Q: What does ωB97X-D3(BJ) give for gaseous Mo(OOSi(OSiH3)3)Cl4?
A: The dipole moment is 3.28 D.

Task: estimate the PBE0-D3(BJ)//ωB97X-D3(BJ) result for the gas-phase DI process e⁻ + ZrF(OH)<sub>3</sub> → 2e⁻ + ZrF(OH)<sub>2</sub>⁺ + OH (remark: not checked against measurements).
Answer: thermochemical threshold energy at 0 K 12.08 eV

Q: What does r2SCAN+rVV10 give for Si0.5Ge0.5(100)-(2×1), with one H on each dimer atom, after adsorbing 1.6 HCl per nm² (1.23 nm² cell) (remark: a rebuilt layer, which a real surface needn't reach; from a provisional projection; one random arrangement of the alloy)?
A: The mean ICOHP of the intact back bonds to Ge, Si before the modification (surface Si bonded to 1 Cl of the added atoms) is -5.31 eV and the mean ICOHP of the intact back bonds to Ge, Si after the modification (surface Si bonded to 1 Cl of the added atoms) is -5.29 eV.

Q: What does rev-vdW-DF2 give for CH<sub>3</sub>N(CH)CH<sub>2</sub> adsorbed on the (100) facet of RuAl with Al as the terminating layer (remark: this method missed its lab check)?
A: The formation energy (against CH4(g), NH3(g) and H2(g)) is 2.92 eV.

Task: estimate the r2SCAN result for an In atom (bonded to 4 O; to 5 O without the defect; 2.33 Å from the defect) at an O vacancy (charge 0; the missing O was bonded to 2 In and 1 Zn; nearest metals In at 1.6 Å, In at 2.3 Å, Ga at 2.8 Å, Zn at 2.9 Å and Ga at 3.4 Å) in non-crystalline In–Ga–Zn oxide with [In]:[Ga]:[Zn] = 3:2:1 (remark: such values missed their lab check, which had only other elements; a learned potential made the glass).
Answer: quadrupole coupling C_Q of ¹¹⁵In -215 MHz and field-gradient asymmetry η 0.64

Task: estimate the r2SCAN with HSE06 band edges result for rhenium incorporated on the zinc sublattice in ZnO (μ<sub>i</sub> = μ<sub>i</sub>(pure element) for every species) (remark: an unsure finite-size correction; not checked against measurements).
Answer: formation energy with Fermi level in mid gap 1.50 eV and most stable charge with Fermi level in mid gap 3 e

Q: What does r2SCAN-D4/SMD//B3LYP-D4 give for the aqueous reaction CH3C(O)OOH + Si(OH)(GeH3)3 → CH3COOH + Si(OH)(GeH3)2(OGeH3) (undissociated molecules at 1 mol/L in pure water, no explicit solvent) (remark: checked against only a few measurements)?
A: The Gibbs energy of reaction at 25 °C is -428.7 kJ/mol.

Q: What does CCSD(T)//ωB97X-D3(BJ) give for the gas-phase dissociative electron attachment e⁻ + EtCHO → CH2CH2CHO + H⁻ (parent molecule: propanal) (remark: not checked against measurements)?
A: The thermochemical threshold energy at 0 K is 3.59 eV.

Q: What does HSE06 give for a vacancy of N in Si2N2O (Cmc21) (charge +2, spin 1/2, about C1 symmetry, nucleus: Si with 1 O at 1.59 Å and 2 N at 1.68 to 1.69 Å, 3.09 Å from the atom with the most spin) (remark: this charge is never the stable one; the isotropic part lacks core polarization)?
A: The principal ²⁹Si hyperfine value (smallest in size) is -118 MHz, the principal ²⁹Si hyperfine value (middle in size) is -119 MHz and the principal ²⁹Si hyperfine value (largest in size) is -177 MHz.

Task: estimate the HISS result for cobalt incorporated on the hafnium sublattice in HfZrO<sub>4</sub> (Pc) (net magnetization 4 μB (q = +1), 5 μB (q = 0), metastable geometry for q = +1) (remark: the same atoms are lower as another defect; may be a broken-symmetry spin state; the host also self-traps holes; such values missed their lab check).
Answer: vertical photoionization energy (hole release from charge +1) 2.27 eV

Q: What does r2SCAN give for an O atom (neighbours Ga at 1.86 Å (which has 5 O), Ga at 1.88 Å (3 O), In at 2.08 Å (5 O); 3.38 Å from the defect) at an O vacancy holding one H (charge 0; as H on metal; the missing O was bonded to 1 In, 1 Ga and 1 Zn; nearest metals Ga at 1.7 Å, In at 1.8 Å, Zn at 2.1 Å, Ga at 3.5 Å and Zn at 3.6 Å) in amorphous In-Ga-Zn oxide (In:Ga:Zn = 1:4:1) (remark: not checked against measurements; a learned potential made the glass; it may ionize in a larger cell; this form is never the stable one in HSE06)?
A: The isotropic ¹⁷O hyperfine coupling is -43.4 MHz, the principal ¹⁷O hyperfine value (smallest in size) is -35.5 MHz, the principal ¹⁷O hyperfine value (middle in size) is -35.7 MHz and the principal ¹⁷O hyperfine value (largest in size) is -58.9 MHz.

Q: What does scalar-relativistic PBE0 give for a free pair of neutral strontium and xenon atoms (lowest potential curve found, separated-atom asymptote set to zero) (remark: not checked against measurements)?
A: The interaction energy (2.4 Å apart) is 3.295 eV, the interaction energy (2.6 Å apart) is 1.853 eV, the interaction energy (2.8 Å apart) is 1.083 eV, the interaction energy (3 Å apart) is 0.663 eV, the interaction energy (3.25 Å apart) is 0.378 eV and the interaction energy (3.5 Å apart) is 0.221 eV.

Task: estimate the ωB97X-D3(BJ) result for gaseous TaCl2(OMe)⁺ (doublet, cation of: dichloro(methoxo)tantalum).
Answer: Ta-Cl distance (center to ligand) 2.225 Å, Ta-O distance 1.790 Å, Cl-Ta-Cl angle 123 degrees and Cl-Ta-O angle 118 degrees

Q: What does r2SCAN+rVV10//rev-vdW-DF2 give for the reaction Ru(CH3NC(CH3)NCH2)* → Ru* + CH3NC(CH3)NCH2* on Ru(10-15) (remark: the same calculation in rev-vdW-DF2 missed its lab check; the barrier may be too low, as DFT didn't follow the whole path)?
A: The activation barrier from the adsorbed reactant is 0.64 eV.

Task: estimate the RPBE ΔSCF on r2SCAN+rVV10 geometries result for an F atom (in C2F3O; bonded to C; one of 3 alike) of reacted CF3COOH (split into OH (on Co and Si) and C2F3O (on Co and Si)) on bare CoSi2(111), ending in a Si-Co-Si trilayer (coverage 0.91 per nm²) (remark: its lab check passed, but had no case like this; other products may be lower).
Answer: core-level F 1s binding energy (from the Fermi level, calibrated to one measured line) 687.08 eV

Task: estimate the HSE06 result for chromium incorporated on the gallium sublattice in GaAl<sub>7</sub>N<sub>8</sub> (Cm) (ordered structure, atoms exchanged with the bulk elements) (remark: a hybrid suits this metal reservoir poorly; not checked against measurements).
Answer: formation energy with Fermi level in mid gap 1.20 eV, most stable charge with Fermi level in mid gap 0.00 e, formation energy with Fermi level at valence band top (charge +2) -1.30 eV, formation energy with Fermi level at valence band top (charge +1) -1.24 eV, formation energy with Fermi level at valence band top (charge 0) 1.20 eV and formation energy with Fermi level at valence band top (charge -1) 4.73 eV

Task: estimate the HSE06 (relaxed in HSE06) + transition-state theory with r2SCAN prefactors result for amorphous In<sub>2</sub>O<sub>3</sub> containing one interstitial H<sub>2</sub> molecule (averaged over sites bordering voids) (remark: a learned potential made the glass; not checked against measurements).
Answer: log10 of the lowest-barrier hop's rate per second (charge 0, H2 moves to another place, at 100 °C) 1.7, log10 of the lowest-barrier hop's rate per second (charge 0, H2 moves to another place, at 250 °C) 4.8 and log10 of the lowest-barrier hop's rate per second (charge 0, H2 moves to another place, at 400 °C) 6.5

Q: What does scalar-relativistic ωB97M-V give for a free pair of neutral argon and rhenium atoms (energies in the center-of-mass system, collision at zero impact parameter, lowest state found) (remark: not checked against measurements; lacks spin-orbit coupling, which matters here)?
A: The distance of closest approach (at 1 eV) is 2.457 Å, the distance of closest approach (at 3 eV) is 2.052 Å, the distance of closest approach (at 10 eV) is 1.681 Å, the distance of closest approach (at 30 eV) is 1.383 Å and the distance of closest approach (at 100 eV) is 1.083 Å.

Task: estimate the HSE06 result for a Si vacancy near the interface of HfO2 on Si(001) (1.7 Å into the Si from interface 1, the upper (001) face of Si against HfO2, at a site bonded to 4 Si) (remark: one site in one model; includes a wider rearrangement of the stack; not converged with the cell's size; this method missed its lab check).
Answer: transition level above valence band of Si (+2/+1) 0.06 eV, transition level below conduction band of Si (+2/+1) 1.07 eV, transition level above valence band of amorphous HfO2 (+2/+1) 2.25 eV, transition level below conduction band of amorphous HfO2 (+2/+1) 3.31 eV, transition level above valence band of Si (+1/-1) 0.99 eV and transition level below conduction band of Si (+1/-1) 0.13 eV

Q: What does HSE06 give for an O vacancy near the interface of amorphous HfO2 on amorphous InGaZnO4 (6.7 Å into the amorphous InGaZnO4 from interface 2, total charge 0, reaction: the O vacancy + H2 → 2 H on its cations) (remark: one path at one site in one model; may include a change elsewhere in the stack; the reactants have a lower arrangement; not checked against measurements)?
A: The energy of the initial state relative to the neutral site alone and H2 in the gas is 0.79 eV.

Q: What does rev-vdW-DF2 give for triclinic WO<sub>3</sub> (remark: has imaginary modes)?
A: The volume is 13 Å³/atom.
When it is measured, the volume is 13.19 Å³/atom (diffraction).

Q: What does harmonic transition-state theory on rev-vdW-DF2 give for the reaction Ni(acac)2* → Ni(CH3C(O)CC(CH3)O)(acac)* + H* on Al/Ni-terminated NiAl(110) precovered with 1.8 acac per nm² (1.64 nm² cell, acac: acetylacetonate) (remark: this method missed its lab check on clean surfaces' barriers; may be too fast, as any rise to the separated fragments isn't counted)?
A: The log10 of the forward rate constant in s⁻¹ (200 °C) is 4.3, the log10 of the forward rate constant in s⁻¹ (300 °C) is 5.8, the log10 of the forward rate constant in s⁻¹ (400 °C) is 7.0 and the log10 of the reaction probability per collision from the gas (300 °C, if the layer doesn't block it) is -0.1.

Q: What does HSE06 ΔSCF on r2SCAN geometries give for the gallium–lithium complex (Ga<sub>Si</sub>–Li<sub>i</sub>) in Si (charge 0, atom: Ga with 4 Si at 2.34 to 2.44 Å and 1 Li at 2.39 Å, part of the defect) (remark: such values missed their lab check, which had only other elements; one k-point can split like atoms by about 0.3 eV)?
A: The core-level Ga 2p binding-energy shift (relative to Ga on Si's site at charge -1) is 0.59 eV.

Q: What does r2SCAN+rVV10 give for a free-standing (0001) film of 4 cation layers cut from hexagonal (P-3m1) La2O3 (indexed with a = 3.9 Å, b = 3.9 Å, c = 6.1 Å, (2×2) slab, each surface with 5 adsorbed H<sub>2</sub>O per 53 Å²) (remark: not checked against measurements; the film left that phase as it relaxed, and what it became depends on the search; the phase may yet survive in DFT)?
A: The change from the bulk in the spacing between cation layers 1 and 2 (counted from the surface, mean of both faces) is 14.5 % and the change from the bulk in the spacing between cation layers 2 and 3 (counted from the surface, mean of both faces) is 1.1 %.

Q: What does r2SCAN ΔSCF on r2SCAN+rVV10 geometries give for a surface Ni atom (bonded to 4 Si, and to C of the adsorbate; 0.3 Å above the adsorbate-free surface's top heavy atom; one of 2 alike) beside intact adsorbed W(CO)6 on clean NiSi(010) (Pnma setting, b the shortest axis) (adsorbate coverage of 0.89 per nm²) (remark: its lab check passed, but had no case like this; the thin slab distorts; the surface is metastable, as it has a lower form; its calibration, in a metal, may not carry over; a bond of the surface opens)?
A: The core-level Ni 2p3/2 binding energy (from the Fermi level, calibrated to one measured line) is 853.38 eV.

Q: What does transition-state theory on ωB97M-V//PBE0-D3(BJ) give for the gas-phase reaction Sb(OMe)3 → SbH(OMe)2 + HCHO (remark: not checked against measurements)?
A: The log10 of the high-pressure rate constant in s⁻¹ (200 °C) is -9.2, the log10 of the high-pressure rate constant in s⁻¹ (300 °C) is -5.3 and the log10 of the high-pressure rate constant in s⁻¹ (400 °C) is -2.6.

Task: estimate the r2SCAN ΔSCF on r2SCAN+rVV10 geometries result for a Hf atom (in Cl3Hf; bonded to 3 Cl, and to O of the surface) of reacted HfCl4 (split into Cl3Hf (on O) and Cl (on Si)) on amorphous SiO<sub>2</sub> after drying, with 1.4 free OH/nm² and exposed, strained Si centers (adsorbate coverage of 0.69 per nm²) (remark: not checked against measurements; one small patch, and a learned potential made the glass; the surface is metastable, as it has a lower form; other products may be lower; less sure for a transition metal in a compound).
Answer: core-level Hf 4f7/2 binding-energy shift (relative to Hf bonded to 4 Cl in gaseous HfCl4) -0.89 eV, initial-state part of the Hf 4f7/2 shift (relative to Hf bonded to 4 Cl in gaseous HfCl4) -0.33 eV and final-state (screening) part of the Hf 4f7/2 shift (relative to Hf bonded to 4 Cl in gaseous HfCl4) -0.56 eV

Task: estimate the r2SCAN result for Al (Fm-3m) (stretched along [110], otherwise unconstrained).
Answer: Young's modulus (at small strain) 117 GPa

Q: What does r2SCAN+rVV10 give for the polar o-phase of HfO<sub>2</sub> (Pca2_1) with Sn substituting 6.25% of the cations and 1.56% of the O sites left vacant without charge compensation (at zero stress, single quasirandom Hf<sub>30</sub>Sn<sub>2</sub>O<sub>63</sub> supercell without domain walls, tensor axes: 1 long axis, 3 along P (P = 0 in fluorite))?
A: The clamped-ion piezoelectric constant e33 is 0.63 C/m², the internal-strain part of the piezoelectric constant e33 is -2.01 C/m² and the clamped-ion elastic constant C33 is 442 GPa.

Task: estimate the PBE0-D3(BJ)//ωB97X-D3(BJ) result for gaseous SeH(NH2) (name: amidohydridoselenium) (remark: not checked against measurements).
Answer: vertical ionization energy 9.26 eV, adiabatic ionization energy 8.30 eV, adiabatic electron affinity (the anion is in loosely held pieces) 0.17 eV and anion vertical detachment energy (the anion is in loosely held pieces) 2.49 eV

Q: What does rev-vdW-DF2 give for the reaction Mo(NH2)* → Mo* + NH2* on Mo/N-terminated β-Mo2N(001) (remark: this method puts whole depositions too far uphill)?
A: The reaction energy (each species adsorbed separately) is 0.45 eV.

Q: What does PBE0-D3(BJ)//ωB97X-D3(BJ) give for the gas-phase dissociative electron attachment e⁻ + AsH(OMe) → As(OMe)⁻ + H (remark: not checked against measurements)?
A: The thermochemical threshold energy at 0 K is 1.94 eV.